First-principles data

TbTh2Al6 in P6/mmm, No. 191 | DFT (r2SCAN) | volume 22.9 Å³/atom
Rb2Cu7Te2S4 in Cmm2, No. 35 | DFT (r2SCAN) | volume 20.5 Å³/atom
ThTeIF in P21/m, No. 11 | r2SCAN+D4 | volume 27.7 Å³/atom
chalcopyrite BeSnAs2 | r2SCAN+rVV10 | volume 22.0 Å³/atom
Ca2H2S3 in P-3m1, No. 164 | DFT-PBEsol | volume 19.9 Å³/atom
antiperovskite Ca3PbO in Pm-3m | DFT-PBEsol | volume 22.1 Å³/atom [observed: volume 22.77 Å³/atom (diffraction)]
lithium antimonate in Fddd, No. 70 | DFT (r2SCAN) | volume 11.8 Å³/atom [observed: LiSbO3 (Pnna): volume 10.78 Å³/atom (diffraction)]
Co3ZnC in Pm-3m, No. 221 | DFT-PBE | volume 10.4 Å³/atom